First-principles data

formula	space group	system	theory	work function φ [eV]	observed
Ru$_{2}$ScP$_{2}$ (001)	I4/mmm	-	r2SCAN	2.6	-
Fe$_{6}$ZrGe$_{6}$ (10$\bar{1}$1)	P6/mmm	-	r2SCAN	4.6	-
FeB-type titanium monoboride (102)	-	-	r2SCAN	4.2	-
Y4ThN5	I4/mmm	(110) surface	r2SCAN	1.6	-
A15 trivanadium silicide (221)	Pm$\bar{3}$n	-	PBEsol	4.1	V3Si (A15 (beta-tungsten structure), Pm-3n): work function 4.4 eV ((001) face, previous measurement quoted)
Ir$_{3}$MoHf$_{4}$ (116)	I4/mmm	-	r2SCAN	4.1	-
Ti$_{4}$SiN$_{3}$ (10$\bar{1}$0)	P6$_{3}$/mmc	-	r2SCAN	3.2	-
NiTaB$_{2}$ (201)	Pnma	non-spin-polarized	r2SCAN	4.8	-
Zr4Cu2In5	P2/m	(10-2) surface	r2SCAN	4.3	-
A15 AuTi$_{3}$ (321)	-	-	r²SCAN+rVV10	3.7	-
GaNi$_{2}$Y$_{4}$Ge$_{4}$ (201)	C2/m	non-spin-polarized	r2SCAN	2.9	-
SrZn4Ge2	Cmmm	(061) surface	r2SCAN	3.2	-